DFT (r2SCAN) predicts that perovskite CsCdF₃ ((001) biaxial strain, ε = -2%) has a ρ of 5.706 g/cm3, a mean nearest-neighbour (NN) spacing of 2.396 angstrom, a minimum first-shell coordination distance d_min of Cd of 2.199 angstrom, a first-shell Cd bond distance (max.) of 2.274 angstrom and a perpendicular strain ε⊥ along the (001) normal of 1.364 %. In the lab, unstrained CsCdF3 (perovskite (cubic), Pm-3m) shows a density of 5.639 g/cm³ (298 K, X-ray).

DFT (PBEsol) gives PtPdCo₂ (C2/m) a ρ of 13.49 g/cm3, a mean nearest-neighbour (NN) spacing of 2.603 angstrom, a unit-cell edge length a of 8.602 angstrom, a unit-cell parameter b of 2.656 angstrom, a cell length c of 4.591 angstrom and a β angle of the conventional unit cell of 100.3 deg.

DFT (PBEsol) gives ZrO₂ (P4₂/nmc) a ρ of 6.145 g/cm3, a mean nearest-neighbour (NN) spacing of 2.077 angstrom, a unit-cell edge length a of 3.587 angstrom, a cell length c of 5.176 angstrom and an average distance from the Zr site to its 4 nearest neighbors of 2.077 angstrom. Measurements on it find a density of 6.1 g/cm³ (tetragonal, theoretical density) and a = 5.11 Å (tetragonal, face-centred fluorite-type cell).

DFT-LDA gives cubic perovskite CsPbBr₃ ((001) biaxial strain, ε = -0.75%) a ρ of 5.036 g/cm3, a mean nearest-neighbour (NN) spacing of 3.115 angstrom, a minimum first-shell coordination distance d_min of Cs of 4.061 angstrom, a first-shell Cs bond distance (max.) of 4.080 angstrom and a perpendicular strain ε⊥ along the (001) normal of 0.174 %. In the lab, unstrained CsPbBr3 (orthorhombic, Pnma) shows a density of 4.87 g/cm³ (300 K).

rev-vdW-DF2 gives ZrI₄ (P4̄3m) ((001) biaxial strain, ε = +1%) a ρ of 4.230 g/cm3, a mean nearest-neighbour (NN) spacing of 2.692 angstrom, a minimum first-shell coordination distance d_min of Zr of 2.692 angstrom, a first-shell Zr bond distance (max.) of 2.692 angstrom and a perpendicular strain ε⊥ along the (001) normal of -0.707 %. In the lab, unstrained ZrI4 (phase not stated) shows a density of 4.85 g/cm³ (cubic).

DFT (PBE) predicts that A15 V₃Ga (Pm3̄n) (+2.25% strain applied along the [001] axis) has a ρ of 6.697 g/cm3, a mean nearest-neighbour (NN) spacing of 2.431 angstrom, a minimum first-shell coordination distance d_min of V of 2.303 angstrom, a first-shell V bond distance (max.) of 2.996 angstrom and a mean transverse strain ε_trans of -0.808 %. In the lab, unstrained V3Ga (Pm-3n) shows a density of 6.64 g/cm³ (x-ray lattice parameters).

DFT (PBE) gives LaNiAl₃ (I4mm) a ρ of 4.760 g/cm3, a mean nearest-neighbour (NN) spacing of 2.565 angstrom, a unit-cell edge length a of 4.297 angstrom, a cell length c of 10.53 angstrom and an average distance from the Ni site to its 5 nearest neighbors of 2.424 angstrom.

DFT (PBEsol) gives B2 AgF a ρ of 8.154 g/cm3, a mean nearest-neighbour (NN) spacing of 2.560 angstrom, a unit-cell edge length a of 2.956 angstrom and an average distance from the Ag site to its 8 nearest neighbors of 2.560 angstrom. Measurements on AgF (rock salt (B1), Fm-3m) find a density of 7.076 g/cm³.

DFT (PBE) gives C₃Si₅ (R3m) a ρ of 2.920 g/cm3, a mean nearest-neighbour (NN) spacing of 1.892 angstrom, a unit-cell edge length a of 3.177 angstrom, a cell length c of 34.45 angstrom and an average distance from the C site to its 4 nearest neighbors of 1.886 angstrom.

DFT (PBE) gives CsYV₂O₆ (P4/mmm) a ρ of 5.832 g/cm3, a mean nearest-neighbour (NN) spacing of 2.088 angstrom, a unit-cell edge length a of 3.959 angstrom, a cell length c of 7.623 angstrom and an average distance from the V site to its 6 nearest neighbors of 1.966 angstrom.

DFT (PBEsol) predicts that AlTaO₄ (Cmc2₁) (under 5 GPa pressure) has a ρ of 6.565 g/cm3, a mean nearest-neighbour (NN) spacing of 1.831 angstrom and an average distance from the Al site to its 7 nearest neighbors of 2.191 angstrom. Experiment gives AlTaO4 (alumotantite, Pbcn) at ambient pressure a density of 7.47 g/cm³.

DFT (PBEsol) predicts that In₃Al₂GaN₃As₃ (Cm) has a ρ of 5.420 g/cm3, a mean nearest-neighbour (NN) spacing of 2.106 angstrom, a unit-cell edge length a of 6.502 angstrom, a unit-cell parameter b of 11.27 angstrom, a cell length c of 6.515 angstrom and a β angle of the conventional unit cell of 109.4 deg.

DFT (PBE) predicts that LiPdIn₂ (Fm3̄m) has a ρ of 7.786 g/cm3, a mean nearest-neighbour (NN) spacing of 2.875 angstrom, a unit-cell edge length a of 6.639 angstrom and an average distance from the Pd site to its 8 nearest neighbors of 2.875 angstrom.

DFT (PBE) predicts that NaCuPdH₄ (I4̄m2) has a ρ of 4.523 g/cm3, a mean nearest-neighbour (NN) spacing of 1.841 angstrom, a unit-cell edge length a of 4.952 angstrom, a cell length c of 5.898 angstrom and an average distance from the Cu site to its 8 nearest neighbors of 2.291 angstrom.

DFT (r2SCAN) gives ZnS (P6₃/mmc) a ρ of 4.930 g/cm3, a mean nearest-neighbour (NN) spacing of 2.541 angstrom, a unit-cell edge length a of 3.592 angstrom, a cell length c of 5.875 angstrom and a closest interatomic contact involving zinc of 2.541 angstrom. In experiments on ZnS (phase not stated), the density is 4.08 g/cm³ (CVD material).

DFT (r2SCAN) predicts that CoMgCr4O8 (F-43m) (remark: not the ground state) has a ρ of 4.771 g/cm3, a mean nearest-neighbour (NN) spacing of 1.978 angstrom, a unit-cell edge length a of 8.357 angstrom and an average distance from the Mg site to its 4 nearest neighbors of 1.972 angstrom.

DFT (PBE) gives TiFeH₂ (Pmma) a ρ of 5.631 g/cm3, a mean nearest-neighbour (NN) spacing of 1.769 angstrom, a unit-cell edge length a of 4.298 angstrom, a unit-cell parameter b of 3.339 angstrom, a cell length c of 4.345 angstrom and a closest interatomic contact involving iron of 1.672 angstrom. When TiFeH2 (phase not stated) is measured, the density is 5.47 g/cm³.

DFT (PBE) predicts that ordered Ge₀.₅Sn₀.₅O₂ (P4̄m2) has a ρ of 6.314 g/cm3, a mean nearest-neighbour (NN) spacing of 1.938 angstrom, a unit-cell edge length a of 3.416 angstrom, a cell length c of 5.755 angstrom and an average distance from the Ge site to its 4 nearest neighbors of 1.896 angstrom.

DFT (PBE) predicts that Bi₂AlFeO₆ (Amm2) has a ρ of 6.848 g/cm3, a mean nearest-neighbour (NN) spacing of 1.899 angstrom, a unit-cell edge length a of 7.042 angstrom, a unit-cell parameter b of 5.990 angstrom, a cell length c of 6.862 angstrom and an average distance from the Al site to its 6 nearest neighbors of 2.171 angstrom.

DFT (PBEsol) gives Na₆GeSe (P6̄m2) a ρ of 2.272 g/cm3, a mean nearest-neighbour (NN) spacing of 2.942 angstrom, a unit-cell edge length a of 5.157 angstrom, a cell length c of 9.189 angstrom and an average distance from the Ge site to its 11 nearest neighbors of 3.152 angstrom.

DFT (PBE) predicts that CuCr₂O₄ (Imma) has a ρ of 5.315 g/cm3, a mean nearest-neighbour (NN) spacing of 1.984 angstrom, a unit-cell edge length a of 5.977 angstrom, a unit-cell parameter b of 5.977 angstrom, a cell length c of 8.100 angstrom and an average distance from the Cu site to its 4 nearest neighbors of 1.995 angstrom. Experimentally, CuCr2O4 (phase not stated) has a density of 5.4 g/cm³ (tetragonal crystals).

DFT (r2SCAN) predicts that Zr3CN2 (P-3m1) has a ρ of 6.986 g/cm3 and a mean nearest-neighbour (NN) spacing of 2.297 angstrom.

DFT (PBEsol) gives HfMoSe₄ (Cmmm) a ρ of 7.102 g/cm3, a mean nearest-neighbour (NN) spacing of 2.524 angstrom, a unit-cell edge length a of 8.879 angstrom, a unit-cell parameter b of 8.937 angstrom, a cell length c of 3.479 angstrom and an average distance from the Mo site to its 6 nearest neighbors of 2.511 angstrom.

PBE+D3(BJ) predicts that WSSe (P6̄m2) (30% unlike-species pairs, P6̄m2 ordering) has a ρ of 8.780 g/cm3 and a mean nearest-neighbour (NN) spacing of 2.473 angstrom.

DFT (PBEsol) predicts that Ba₃HfZr₂O₉ (Cmmm) has a ρ of 6.956 g/cm3, a mean nearest-neighbour (NN) spacing of 2.257 angstrom, a unit-cell edge length a of 5.910 angstrom, a cell length c of 4.178 angstrom and a mean first-shell distance at the Ba site of 2.952 angstrom.

PBE+D3(BJ) predicts that Bi₂SbSe₃ (P3m1) has a ρ of 7.603 g/cm3, a mean nearest-neighbour (NN) spacing of 2.906 angstrom, a unit-cell edge length a of 4.163 angstrom, a cell length c of 22.60 angstrom and a mean first-shell distance at the Se site of 2.939 angstrom.

DFT (PBEsol) gives ZrCoH₂ (Cmmm) a ρ of 7.464 g/cm3, a mean nearest-neighbour (NN) spacing of 1.941 angstrom, a unit-cell edge length a of 6.374 angstrom, a unit-cell parameter b of 7.419 angstrom, a cell length c of 2.864 angstrom and an average distance from the Co site to its 5 nearest neighbors of 1.902 angstrom.

DFT (PBEsol) predicts that LiAgH₂ (R3̄m) has a ρ of 4.792 g/cm3, a mean nearest-neighbour (NN) spacing of 1.750 angstrom, a unit-cell edge length a of 3.054 angstrom, a cell length c of 15.03 angstrom and an average distance from the H site to its 4 nearest neighbors of 1.880 angstrom.

DFT (PBE) predicts that cubic fluorite SnO₂ has a ρ of 7.420 g/cm3, a mean nearest-neighbour (NN) spacing of 2.221 angstrom, a unit-cell edge length a of 5.129 angstrom and an average distance from the Sn site to its 8 nearest neighbors of 2.221 angstrom. When SnO2 (tetragonal, P42/mnm) is measured, the density is 6.85 g/cm³ (298 K).

DFT (PBEsol) predicts that ordered CdS₀.₅Se₀.₅ (R3̄m) has a ρ of 6.613 g/cm3, a mean nearest-neighbour (NN) spacing of 2.745 angstrom, a unit-cell edge length a of 3.905 angstrom, a cell length c of 19.16 angstrom and an average distance from the Cd site to its 6 nearest neighbors of 2.763 angstrom.

DFT (PBEsol) gives B2 HfPt (Pm3̄m) a ρ of 17.47 g/cm3, a mean nearest-neighbour (NN) spacing of 2.847 angstrom, a unit-cell edge length a of 3.287 angstrom and an average distance from the Pt site to its 8 nearest neighbors of 2.847 angstrom. In experiments on HfPt (Pm-3m), a = 3.362 Å (CsCl type).

DFT (PBEsol) predicts that LaIn₃ (Pm3̄m) has a ρ of 7.710 g/cm3, a mean nearest-neighbour (NN) spacing of 3.326 angstrom, a unit-cell edge length a of 4.704 angstrom and an average distance from the La site to its 12 nearest neighbors of 3.326 angstrom. In experiments on LaIn3 (Pm-3m), a = 4.732 Å.